Within HSE06, AgAlO2 (silver aluminium oxide) [P63/mmc] is found to have a mean electron mass of 0.51 m_e.
Au2Ag2Sn3 [Amm2] (in the Ni2Ag2Sn3 lattice) was studied in HSE06, where its density of states within about 0.2 eV of the Fermi level equals 0.272 states/eV per atom.
Within HSE06, Ir2RhSe8 [P-1] is found to have a density of states within about 0.4 eV of the Fermi level of 0.299 states/eV per atom.
Na2ZnBr2I2 [P1] was studied in LDA (remark: doubtful: it includes the strain energy of another functional's geometry), where its energy of formation equals -1.30 eV/atom.
Within HSE06, Au3GaSbBi [P21/m] is found to have a density of states within about 0.4 eV of the Fermi level of 0.281 states/eV per atom.
Within HSE06, Hf2NiAl3 [R-3m] is found to have a density of states within about 0.2 eV of the Fermi level of 0.518 states/eV per atom, a shear modulus (Hill average) of 95.30 GPa, a Young's modulus (Hill average) of 232.2 GPa, an elastic constant C11 of 260.6 GPa, an elastic constant C12 of 63.31 GPa and an elastic constant C13 of 77.37 GPa.
Heusler NbCo2Al [Fm-3m] was studied in PBEsol (remark: doubtful), where its spin polarisation near the Fermi level equals 41.46 %.
Within HSE06, LiICl2 [P63/mmc] is found to have a calculated smallest direct gap of 2.102 eV, a hole mass (harmonic mean over directions) of 0.957 m_e and a median energy of the optical transitions of 9.035 eV.
Within vdW-DF-cx, As2SSe2 [C2/m] (at 0.5 GPa) is found to have a mean electron mass of 0.12 m_e.
When MgTe (P63mc) is measured, the volume is 32.42 Å³/atom (diffraction). Within SevenNet-0 (machine-learned potential), zinc-blende magnesium telluride is found to have a volume of 34.5 Å³/atom.
Within PBEsol, Mg2TiGeO6 [C2/m] (in the Mg2SnGeO6 lattice) is found to have a calculated band gap of 2.36 eV.
Within SevenNet-l3i5 (machine-learned potential), Ga4SiC4 [P63mc] is found to have an energy of formation of 0.28 eV/atom.